Computed values

Calculations on trigonal ordered Mg0.5Zn0.5O (P3m1) (at 8 GPa) with GGA-PBEsol yield a computed Eg^dir of 1.831 eV. In the lab, Mg0.5Zn0.5O (alloy, P63mc) shows a band gap of 4.5 eV (film).
With SevenNet-l3i5 (machine-learned potential), we obtain for cubic MnTiCa2O6 (Fm-3m) (remark: not the ground state) a G_VRH of 90.04 GPa, an E_Hill of 229.5 GPa, an elastic modulus C11 of 294.9 GPa, an elastic modulus C12 of 107.2 GPa, an elastic modulus C44 of 87.58 GPa and a polycrystalline Poisson's ratio ν (Hill average) of 0.275.